Within r²SCAN, CGeSi (Imma) is found to have a density of states within about 0.2 eV of the Fermi level of 0.131 states/eV per atom.
Within r²SCAN, Li2AsCl (P-6m2, #187) is found to have a calculated band gap of 0.0 eV.
Within AM05, α-tungsten trioxide (P4/nmm, #129) is found to have a volume of 14 Å³ per atom. As measured, WO3 (P4/nmm) has a volume of 13.83 Å³/atom (diffraction).
quartz-type gallium phosphate (biaxially strained by +1.5% in the (0001) plane) was studied in SevenNet-0+D3(BJ) (machine-learned potential), where its energy relative to the unstrained cell equals 1.211 meV/atom and its mean in-plane stress, positive in tension equals 0.966 GPa.
marcasite-type ruthenium diantimonide (biaxially strained by +1.2% in the (001) plane) was studied in PET-MAD-S 1.6+D3(BJ) (machine-learned potential), where its lowest optical phonon at the zone centre (negative if imaginary) equals 90.80 cm⁻¹.
Within PET-OMat-S (machine-learned potential), Al6Cu2Rh (C2/m, #12) (uniaxial strain ∥ [100]: +2%) is found to have an energy relative to the unstrained cell of 2.402 meV/atom and a uniaxial stress, positive in tension of 2.333 GPa.
Within GGA-PBEsol, In2ScAlN4 (I-4) (on the lattice of In2GaAlN4) is found to have a mean electron effective mass of 0.34 electron masses.
MoV4Nb (F-43m, #216) was studied in PET-OMAD-S (machine-learned potential), where its lowest optical phonon at the zone centre (negative if imaginary) equals 164.1 cm⁻¹.
ZrSi2N4 (Pm) (+1% uniaxial strain along [100]) was studied in GGA-PBE, where its longest distance from Si to its first shell of neighbours equals 1.856 Å and its mean transverse strain equals -0.219 %.
Within GLLB-SC, ZnCd2I6 (P-3m1, #164) is found to have a calculated band gap of 2.8 eV.
AlNiCoCu (F-43m, #216) was studied in PW91 (remark: not the ground state), where its density of states within about 0.2 eV of the Fermi level equals 1.258 states/eV per atom, its mean Fermi velocity equals 2.303 10⁵ m/s, its spin polarisation near the Fermi level equals -60.91 % and its largest spin moment on one atom equals 0.880 μB.
Cu2NF (P-4m2, #115) was studied in GGA-PBE, where its density equals 5.485 g/cm³, its mean distance to the nearest neighbour equals 1.964 Å, its lattice constant a equals 2.938 Å, its lattice constant c equals 5.616 Å and its mean distance from the F site to its 4 nearest neighbours equals 2.185 Å.
CaK2H2Cl2 (P4/mmm, #123) was studied in r2SCAN+D3(BJ), where its calculated smallest direct gap equals 4.022 eV.
cinnabar-type mercury selenide (P3_221, #154) (in the unit cell of HgS) was studied in HSE, where its calculated band gap equals 1.0 eV. As measured, unstrained HgSe (F-43m) has a band gap of 0.0 eV (zero-gap material).
Within GGA-PBE, Ba4PbO5 (I4/mmm) (on the lattice of Ba4CaO5) is found to have a mean distance to the nearest neighbour of 2.683 Å and a mean distance from the Pb site to its 2 nearest neighbours of 2.640 Å.
PbCsI2Br (Pmmm, #47) (optimization started from an orthorhombic Pmmm cell) was studied in r²SCAN (remark: doubtful: it includes the strain energy of another functional's geometry), where its formation energy equals -1.4 eV per atom.
Within r²SCAN, Ca3AsTaO7 (I4mm, #107) (remark: doubtful) is found to have a density of states within about 0.4 eV of the Fermi level of 0.052 states/eV per atom.
Within LDA, InAlN2 (Pmc21) is found to have a volume of 12 Å³ per atom.
Within optB86b-vdW, Ga3InSe3S (P3m1, #156) is found to have a mean electron effective mass of 0.11 electron masses.
Within GGA-PBE, ZnMgO2 (P3m1, #156) is found to have a lattice constant a of 3.300 Å, a lattice constant c of 5.208 Å, a density of 4.114 g/cm³ and a mean distance to the nearest neighbour of 1.996 Å.
Within EAM (force field), Pd5Fe3 (Pm, #6) (remark: without LO-TO splitting) is found to have a highest zone-center phonon frequency of 245 cm⁻¹.
ZnCdSe2 (P3m1, #156) (biaxially strained by -0.5% in the (0001) plane) was studied in WC, where its lowest optical phonon at the zone centre (negative if imaginary) equals 33.35 cm⁻¹.
Al3Ga3NAs5 (Pmm2, #25) (biaxially strained by -0.8% in the (001) plane) was studied in optB88-vdW, where its hole mass (harmonic mean over directions) equals 0.138 m_e.
Within HSE, PbS (lead sulfide) (Fm-3m, #225) (in the unit cell of BaS) is found to have a calculated band gap of 1.5 eV. Experiment gives unstrained PbS (NaCl type, Fm-3m) a band gap of 0.42 eV.